First-principles data

In experiments on Bi2Te3 (R-3m), the volume is 33.95 Å³/atom (diffraction). rhombohedral dibismuth tritelluride was studied in CHGNet 0.3.0+D3(BJ) (machine-learned potential), where its average volume per atom equals 33.5 Å³ per atom.
When Ge1 Hg2 Se4 (I-4) is measured, the volume is 25.87 Å³/atom (150 K, diffraction). Within PBEsol, monoclinic Ge1 Hg2 Se4 in C2 is found to have an average volume per atom of 26.1 Å³ per atom.
In the lab, Hf1 Pt1 Si1 (Pnma) shows a volume of 15.91 Å³/atom (diffraction). Within PET-OMAD-S (machine-learned potential), cubic Hf1 Pt1 Si1 in F-43m is found to have an average volume per atom of 18.4 Å³ per atom.
monoclinic Ga3 In2 N6 Sc1 in Cm was studied in PBEsol, where its average volume per atom equals 13.1 Å³ per atom.
monoclinic Bi2 S1 Sb2 Se3 Te2 in Pm was studied in PET-OMAD-S+D3(BJ) (machine-learned potential), where its average volume per atom equals 27.0 Å³ per atom.
In experiments on NiAs2 (Pnnm), the volume is 16.29 Å³/atom (diffraction). rammelsbergite (nickel diarsenide) in Pnnm was studied in PBE, where its average volume per atom equals 16.9 Å³ per atom.
Experimentally, Ba2 Ge1 Se2 Te2 (P21/m) has a volume of 33.13 Å³/atom (diffraction). Within PBEsol, monoclinic Ba2 Ge1 Se2 Te2 in P21/m is found to have an average volume per atom of 32.7 Å³ per atom.
Within PET-MAD-S 1.6 (machine-learned potential), tetragonal C1 Ge1 Si2 in P-4m2 is found to have an average volume per atom of 15.0 Å³ per atom.
Within PET-MAD-S 1.6 (machine-learned potential), WMoSi4 in C2/m is found to have an average volume per atom of 13.3 Å³ per atom.
In the lab, Pd (Fm-3m) shows a volume of 14.75 Å³/atom (diffraction). Within PET-OMat-S (machine-learned potential), fcc palladium is found to have an average volume per atom of 15.3 Å³ per atom.
phenacite-type trigermanium tetranitride was studied in PET-OMat-S (machine-learned potential), where its average volume per atom equals 12.7 Å³ per atom.
monoclinic Li1 S1 Sb1 Se1 in Cc was studied in PBEsol, where its average volume per atom equals 21.4 Å³ per atom.